Simulation summary

crystal; space group; case; theory; remark; result; experiment
NbPt2; Immm; under uniaxial strain of +1% in the [010] direction; CHGNet 0.3.0 (machine-learned potential); doubtful: it relaxed to a cell whose proportions differ from the given one's by over 8%; average volume per atom 16 Å³/atom; unstrained NbPt2 (Immm): volume 15.60 Å³/atom (diffraction)
GdSbO4; P2/c; -; CHGNet 0.3.0 (machine-learned potential); without LO-TO splitting; ω_max(Γ) 690 cm⁻¹; -